First-principles data

TiAl in R-3m, #166 by DFT-LDA → density of states within about 0.2 eV of the Fermi energy 1.121 states/eV per atom
PdNi3GeSi3 in Pm, #6, +1% equibiaxial strain in (100) by DFT (PBEsol) → density of states within about 0.2 eV of the Fermi energy 0.280 states/eV per atom, E_strained − E_unstrained 2.173 meV atom⁻¹, average in-plane stress (tensile positive) 2.607 GPa
In2GaPAs2 in Cm, #8, -1% equibiaxial strain in (001) by r²SCAN+D4 → E_strained − E_unstrained 1.869 meV atom⁻¹, average in-plane stress (tensile positive) -1.195 GPa
spinel MgRh2O4 in Fd-3m, #227, -1% equibiaxial strain in (111) by DFT (PBEsol) → unit-cell parameter a 8.499 Å, density 6.367 g cm⁻³, mean distance to the closest neighbouring atom 2.008 Å, minimum first-shell coordination distance d_min of Mg 1.993 Å, longest Mg bond length in the first coordination shell 2.006 Å, strain along the (111) plane normal 1.103 %; vs expt.: unstrained MgRh2O4 (Fd-3m): a = 8.53 Å (powder)
CaB6 in Pm-3m, #221 by DFT (PBEsol) → average volume per atom 10 Å³/atom; vs expt.: volume 10.21 Å³/atom (diffraction)
Ga2Al2Sb3As in R3m, #160 by PET-OMAD-S (machine-learned potential) → ΔEf -0.2 eV/atom
ordered Cd0.5Zn0.5Se in R3m, #160 by PBE0@PBE → theoretical Eg (direct) 2.318 eV; vs expt.: Cd0.5Zn0.5Se (alloy, F-43m): band gap 2.1 eV (experimental value quoted from Adachi's 2009 compilation)
Li2MnFeO4 in P2, #3, -0.5% equibiaxial strain in (001) by DFT (PBE) → maximum site-projected spin moment 3.519 Bohr magnetons, E_strained − E_unstrained 0.274 meV atom⁻¹, average in-plane stress (tensile positive) -1.034 GPa
Al in P6/mmm, #191 by PW91 (remark: doubtful: it includes the strain energy of another functional's geometry) → total energy with respect to the face-centered cubic phase 111.9 meV atom⁻¹
MgNiTi2O6 in R3 by HSE06 hybrid DFT → theoretical energy band gap 4.4 eV
SnF2 in P41212, -1% biaxial strain in the (110) plane by CHGNet 0.3.0 (machine-learned potential) → E_strained − E_unstrained 0.739 meV atom⁻¹, average in-plane stress (tensile positive) -0.635 GPa
hexagonal BaI2 by HSE06@PBE → theoretical Eg (direct) 3.860 eV
Al7N4P3 in R3m, #160 by PET-MAD-S 1.6 (machine-learned potential) → elastic constant C44 57.84 GPa
rock-salt ScN, +1.5% equibiaxial strain in (001) by DFT (PBEsol) → E_strained − E_unstrained 6.845 meV atom⁻¹, average in-plane stress (tensile positive) 6.544 GPa
Cd3SSeTe in P3m1, #156 by r2SCAN meta-GGA → hole effective mass mh* harmonically averaged over directions 0.241 m0
ordered Mo0.75W0.25S2 in Imm2, #44, uniaxial strain ε = +1% along [100] by PBE+D3(BJ) → hole effective mass mh* harmonically averaged over directions 0.680 m0, E_strained − E_unstrained 1.103 meV atom⁻¹, axial stress under uniaxial loading (tensile positive) 2.144 GPa
In4GaP4As in Cm, #8, +2% equibiaxial strain in (001) by DFT (PBEsol) → hole effective mass mh* harmonically averaged over directions 0.082 m0, E_strained − E_unstrained 5.866 meV atom⁻¹, average in-plane stress (tensile positive) 1.888 GPa
CsLuScCAs in P42mc, #105 by PET-OMat-S (machine-learned potential) → ΔEf -0.4 eV/atom
CoFe in Cmmm, #65, uniaxial strain ε = +1.5% along [100] by MEAM (force field) → E_strained − E_unstrained 0.761 meV atom⁻¹, axial stress under uniaxial loading (tensile positive) 1.405 GPa
NaHZnSiO4 in P212121, +0.75% biaxial strain in the (100) plane by PBE+D3(BJ) → me* 0.44 m0
TaPt3 in Pm-3m, #221 by DFT (PBEsol) → average volume per atom 15 Å³/atom; vs expt.: TaPt3 (Pmmn): volume 15.39 Å³/atom (diffraction)
alpha′-NaV2O5, under 12 GPa by r2SCAN meta-GGA (remark: doubtful) → average volume per atom 10 Å³/atom; vs expt.: NaV2O5 (Pmmn) at ambient pressure: volume 12.12 Å³/atom (diffraction)
Mn2BiBr in P3m1, #156 by PET-OMat-S (machine-learned potential) (remark: doubtful: it relaxed to a cell whose proportions differ from the given one's by over 8%) → average volume per atom 25 Å³/atom
Sr2HfSnO6 in P4/m, #83 by DFT (PBEsol) (remark: without LO-TO splitting) → highest Γ-point phonon frequency 771 cm-1